Simulation summary

1. zinc-blende gallium(III) nitride [F-43m]: r²SCAN lattice constant a 4.498 Å, density 6.112 g/cm³, mean distance to the nearest neighbour 1.948 Å, mean distance from N to its 4 nearest neighbours 1.948 Å [observed: a = 4.52 Å (3C, 298 K), density 6.095 g/cm³ (zincblende)]
2. intermetallic MnFeNi [P3m1]: GGA-PBEsol lattice constant a 2.427 Å, lattice constant c 5.983 Å
3. aluminium vanadate [I-4m2]: GGA-PBE lattice constant a 3.697 Å, lattice constant c 9.151 Å, density 3.767 g/cm³, mean distance to the nearest neighbour 1.882 Å, shortest distance between two atoms 1.879 Å
4. PbSnO2 (lead tin oxide) [P4/nmm], biaxially strained by +1.6% in the (001) plane: PBE+D3(BJ) lattice constant a 3.994 Å, lattice constant c 9.661 Å
5. IrCo3Si4 (iridium cobalt silicide) [R3]: r²SCAN lattice constant a 6.340 Å, lattice constant c 7.793 Å
6. RhNiAs (rhodium nickel arsenide) [P4/nmm]: GGA-PBEsol lattice constant a 3.558 Å, lattice constant c 6.112 Å [observed: a = 3.55, c = 6.157 Å (zaccariniite, Cu2Sb type)]
7. KMnP (potassium manganese phosphide) [P4/nmm], substitutional Rb impurity at the K site, -1.5% equibiaxial strain parallel to (001), Rb doping level 25%: GGA-PBE (remark: not the ground state) lattice constant a 3.737 Å, lattice constant c 11.02 Å, mean distance from the doped site to its 4 nearest neighbours 3.389 Å, change in volume per atom 2.165 %
8. Ge3SiO8 [P2/m]: r²SCAN lattice constant a 4.354 Å, lattice constant b 2.827 Å, lattice constant c 8.726 Å, β of the conventional cell 90.36 °
9. WCrS2Se2 [P3m1], Sb substituting for S (next to 3 Cr), under -2% of biaxial strain in the (0001) plane, 1 in 8: PBE+D3(BJ) lattice constant a 3.097 Å, lattice constant c 12.60 Å, mean distance from the doped site to its 3 nearest neighbours 2.647 Å, change in volume per atom 1.570 %
10. half-Heusler CuMgSb, substitutional Zn impurity at the Cu site, sublattice concentration 1/8: GGA-PBEsol lattice constant a 6.205 Å, mean distance from the doped site to its 8 nearest neighbours 2.754 Å, change in volume per atom 1.925 %
11. tetragonal zirconium dioxide: r²SCAN lattice constant a 3.603 Å, lattice constant c 5.226 Å [observed: a = 3.592, c = 5.179 Å (diffraction)]
12. In3As2Sb [P3m1]: GGA-PBEsol lattice constant a 4.410 Å, lattice constant c 10.81 Å, density 5.619 g/cm³, mean distance to the nearest neighbour 2.665 Å, shortest distance between two atoms 2.632 Å
13. CuNi3I8 (copper nickel iodide) [C2/m]: PBE+D3(BJ) lattice constant a 12.91 Å, lattice constant b 3.869 Å, lattice constant c 13.55 Å, density 6.228 g/cm³, mean distance to the nearest neighbour 2.699 Å, β of the conventional cell 98.70 °
14. TiPt2PdSi4 [Pm], Sb substituting for Si (site 1 of 4), 12.5% Sb: r²SCAN lattice constant a 5.629 Å, lattice constant b 3.594 Å, lattice constant c 6.284 Å, mean distance from the doped site to its 8 nearest neighbours 2.745 Å, change in volume per atom 4.430 %
15. GaIn4As2Sb3 [Cm], substitutional Al impurity at the In site (site 3 of 4), sublattice concentration 1/12: r²SCAN lattice constant a 14.65 Å, lattice constant b 4.431 Å, lattice constant c 10.87 Å, mean distance from the doped site to its 4 nearest neighbours 2.625 Å, change in volume per atom -1.521 %
16. Hf3N2O3 [Cmcm], substitutional C impurity at the N site, 25% C doping: GGA-PBEsol lattice constant a 4.042 Å, lattice constant b 10.50 Å, lattice constant c 10.50 Å, mean distance from the doped site to its 4 nearest neighbours 2.166 Å, change in volume per atom 0.827 %